Formula; Symmetry; Case; Functional; Volume [Å³ per atom]; experimental value
ordered LiMg0.5Cd0.5; Fm-3m, No. 225; -; LDA; 17; -
Zr2PbSiO8; I-4m2; +1.6% uniaxial strain along [001]; PET-MAD-S 1.6 (machine-learned potential); 13; -
ordered Hf0.5Ti0.5O2; Pmn21, No. 31; at 2 GPa; GGA-PBE; 12; -
metallic silver; R-3m, No. 166; at 4 GPa; MACE-MPA-0 (machine-learned potential); 17; Ag (Fm-3m) at ambient pressure: volume = 17.05 Å³/atom (293 K, diffraction)
NbWRu2O8; P2/m, No. 10; +0.8% biaxial strain in the (100) plane; GGA-PBE; 11; -
WSiC2; P3m1; -; GGA-PBEsol; 12; -
Cd2HfTiO6; R3, No. 146; +1% biaxial strain in the (0001) plane; PET-OMat-S (machine-learned potential); 12; -
Ca3WO6; P21/c; +1.6% biaxial strain in the (001) plane; GGA-PBE; 14; unstrained Ca3WO6 (P21/c): volume = 12.91 Å³/atom (diffraction)
39R-carborundum; R3m, No. 160; -1.5% biaxial strain in the (11-20) plane; EDIP (force field); 10; unstrained SiC (P3m1): volume = 10.33 Å³/atom (diffraction)
AuAg2Sn3; Cmmm, No. 65; -; LDA; 20; -
Hf4RhNi; F-43m, No. 216; -; GGA-PBE; 19; -
aluminium antimonate; P3221, No. 154; -; GGA-PBEsol; 15; -
Ni4AuCuSn2; Amm2, No. 38; -0.5% uniaxial strain along [100]; SevenNet-l3i5 (machine-learned potential); 14; -
TaSe2; P63/mmc; -; r²SCAN+rVV10; 22; volume = 21.58 Å³/atom (diffraction)
Ag2ReMoO6; R-3, No. 148; -; GGA-PBE; 12; -
Pb4Zr2Sb2O13; Imm2, No. 44; at 9 GPa; GGA-PBEsol; 14; -